DFT results

| formula | space group | case | theory | remark | result | measured |
|---|---|---|---|---|---|---|
| GeSiN₂O | Cm | - | PBE | - | shortest distance from Si to its first shell of neighbours 1.646 Å; longest distance from Si to its first shell of neighbours 1.752 Å | - |
| CdHgSeTe | P3m1 | - | PBE | - | energy of formation -0.36 eV/atom | - |
| RuO4 | C2/c | +0.8% uniaxial strain along [001] | r2SCAN+D3(BJ) | doubtful | hole mass (harmonic mean over directions) 4.492 m_e | - |
| BaSrTi₂Se₆ | P4/mmm | 4 GPa | PBE | - | volume 24.3 Å³/atom | - |
| Hf4Pt7Ge6 | Im-3m | - | PBE | - | volume 17.1 Å³/atom | - |
| LaAlPAs | P3m1 | - | PBEsol | doubtful: the gap is so narrow that the bands may be crossed or inverted | theoretical band gap 0.09 eV | - |
| Cu₂In₂HfSnO₈ | Imm2 | - | r2SCAN | - | net moment 0.02 μB/atom | - |
| VNb₂CN₂ | C2 | - | PET-MAD-S 1.6 (machine-learned potential) | - | volume 10.4 Å³/atom | - |
| Ni₈As₆BiSb | Fmm2 | under uniaxial strain of -1.5% in the [001] direction | PBE | - | theoretical band gap 0.00 eV | - |
| SrCuSb | F-43m | - | r2SCAN | doubtful: the gap is so narrow that the bands may be inverted | hole mass (harmonic mean over directions) 0.111 m_e | - |
| NaBiHf₂O₆ | R3 | - | PBEsol | - | mean electron mass 0.58 m_e | - |
| β-Li₃VO₄ | - | - | PBE | - | theoretical smallest direct gap 4.067 eV | optical gap = 3.87 eV (single crystal, UV-visible transmission edge) |
| AlBP₂ | P3m1 | - | r2SCAN | - | mean electron mass 0.41 m_e | - |
| Ni₃Ag₃Al₂ | Pmm2 | +1% (001) biaxial strain | PBE | - | density of states within about 0.2 eV of the Fermi level 0.578 states/eV per atom; energy relative to the unstrained cell 1.405 meV/atom; mean in-plane stress, positive in tension 1.590 GPa | - |
| CsCl-type VFe | - | - | vdW-DF-cx | - | volume 11.5 Å³/atom | volume = 12.32 Å³/atom (diffraction) |
| NbNiSi | F-43m | -2.25% (111) biaxial strain | r2SCAN | - | density of states within about 0.2 eV of the Fermi level 0.816 states/eV per atom; mean Fermi velocity 3.446 10⁵ m/s | - |
| Al₂TaNbO₈ | Pnc2 | +1.5% (100) biaxial strain | PBEsol | - | hole mass (harmonic mean over directions) 1.440 m_e; energy relative to the unstrained cell 5.419 meV/atom; mean in-plane stress, positive in tension 5.974 GPa | - |
| MnFeO₃ | R3c | - | SevenNet-0 (machine-learned potential) | not the ground state | lowest optical phonon at the zone centre (negative if imaginary) -163.3 cm⁻¹ | - |
| WMoGeSi₃ | Amm2 | - | PBEsol | - | energy of formation -0.41 eV/atom | - |
| CrNbN₂ | P4/mmm | FM spin arrangement | PBEsol | - | theoretical band gap 0.00 eV | - |
| Ba₂GaTaO₆ | P4/mmm | - | revPBE | - | mean electron mass 0.43 m_e | - |
| Zn₄GeSiO₈ | I-4 | under uniaxial strain of +1% in the [110] direction | MACE-MPA-0+D3(BJ) (machine-learned potential) | - | energy relative to the unstrained cell 0.375 meV/atom; uniaxial stress, positive in tension 1.011 GPa | - |
| ordered Zr₀.₅Ti₀.₅I₄ | C2 | - | LDA | - | hole mass (harmonic mean over directions) 0.586 m_e | - |
| tetragonal WSi2 | I4/mmm | -1.5% biaxial strain in the (001) plane | PET-OMat-S (machine-learned potential) | - | energy relative to the unstrained cell 9.633 meV/atom; mean in-plane stress, positive in tension -7.567 GPa | - |
| Pb₃Ti₂O₇ | I4/mmm | fixed Pb₃Zr₂O₇ cell | PBEsol | - | mean electron mass 0.83 m_e | - |
| Zn₃S₂Se | Cm | ε = -2.4% along [100], all other strain components zero | HSE06@PBE | - | theoretical smallest direct gap 2.974 eV | - |
| Al₃RhN | Pm-3m | - | r2SCAN | - | volume 12.0 Å³/atom | - |
| BaPdZnAs2 | C2/m | +2.4% biaxial strain in the (001) plane | PBE | - | volume 23.5 Å³/atom | - |
| Sn₇C₃Ge₄ | R3m | - | PBE | - | energy of formation 0.57 eV/atom | - |
| CoNiGeSi | Pmc2₁ | under uniaxial strain of +1.5% in the [010] direction | PBEsol | - | lattice constant a 3.176 Å; lattice constant b 5.908 Å; lattice constant c 5.244 Å; density 7.370 g/cm³; mean distance to the nearest neighbour 2.287 Å; shortest distance from Ni to its first shell of neighbours 2.276 Å | - |
| GaAl₃P₃As | Cm | - | PBEsol | - | lattice constant a 12.93 Å; lattice constant b 3.900 Å; lattice constant c 6.755 Å; density 3.153 g/cm³; mean distance to the nearest neighbour 2.374 Å; β of the conventional cell 100.0 ° | - |
| Sr3PbF8 | Cmmm | on the lattice of Ca3PbF8 | mBJ | - | theoretical band gap 6.84 eV | - |